DFT results

Zr2CN (P4/mmm)
functional: PBEsol
volume: 12 Å³/atom

Fe4CoNi2 (R-3m)
functional: WC
net magnetic moment: 2.0 μB/atom

FeB-type titanium monosilicide, (001)-plane biaxial strain: +0.75%
functional: r2SCAN
lattice constant a: 6.558 Å
lattice constant b: 3.661 Å
lattice constant c: 4.973 Å
density: 4.225 g/cm³
mean distance to the nearest neighbour: 2.482 Å
shortest distance from Si to its first shell of neighbours: 2.399 Å
measured: TiSi (Pnma): a = 6.55, b = 3.64, c = 4.99 Å (published cell of synthetic TiSi, on the paper's own axes); unstrained TiSi (Pnma): density 4.21 g/cm³ (X-ray)

orthorhombic BaSrHf2O6 (Imm2, orthorhombic), in the unit cell of BaSrTi2O6
functional: PBEsol
calculated band gap: 4.1 eV

HfSiO4 (F-43m)
functional: PBE
shear modulus (Hill average): 22.29 GPa
Young's modulus (Hill average): 62.61 GPa
elastic constant C11: 128.5 GPa
elastic constant C12: 99.03 GPa
elastic constant C44: 29.44 GPa
measured: HfSiO4 (I41/amd): Young's modulus 297 GPa (powder, nanoindentation)

K2TaNbO6 (P4/mmm), +4.5% uniaxial strain along [100]
functional: HSE06
calculated smallest direct gap: 3.282 eV

orthorhombic LiAlTi2O6 (Pmm2, orthorhombic), under 6 GPa
functional: PBE
volume: 11 Å³/atom

ScGa2AlO6 (Cm)
functional: MACE-MPA-0 (machine-learned potential)
shear modulus (Hill average): 72.50 GPa
Young's modulus (Hill average): 187.8 GPa
Poisson's ratio (Hill average): 0.295
longitudinal speed of sound in a polycrystal: 7.370 km/s
transverse speed of sound in a polycrystal: 3.974 km/s
elastic Debye temperature: 591.8 K

triclinic Cd4Si3GeN8 (P1, triclinic)
functional: r2SCAN
density: 6.106 g/cm³
mean distance to the nearest neighbour: 1.881 Å
lattice constant a: 5.301 Å
lattice constant b: 5.442 Å
lattice constant c: 6.774 Å
mean distance from the Cd site to its 4 nearest neighbours: 2.281 Å

WTiO4 (Cmmm), +2% uniaxial strain along [010]
functional: r2SCAN
calculated band gap: 0.0 eV

tetragonal ZnCu2 (I4/mmm, tetragonal)
functional: PBE
volume: 13 Å³/atom

tetragonal mercury gallium telluride (I-4, tetragonal)
functional: PET-OMat-S (machine-learned potential)
elastic constant C44: 21.38 GPa
Poisson's ratio (Hill average): 0.250
longitudinal speed of sound in a polycrystal: 2.778 km/s
transverse speed of sound in a polycrystal: 1.603 km/s
elastic Debye temperature: 163.8 K

tetragonal Pb5STe4 (I4/mmm, tetragonal), under 2 GPa
functional: PW91
calculated smallest direct gap: 0.386 eV

monoclinic W3TiSi5 (Cm, monoclinic)
functional: r2SCAN
density of states within about 0.2 eV of the Fermi level: 0.353 states/eV per atom

beta-zirconium, under 1 GPa
functional: PBE
calculated band gap: 0.0 eV
measured: Zr (β (bcc), Im-3m) at ambient pressure: band gap 0 eV (metallic, no gap)

monoclinic In2Ga3AlN6 (Cm, monoclinic)
functional: PBEsol
remark: doubtful
hole mass (harmonic mean over directions): 0.408 m_e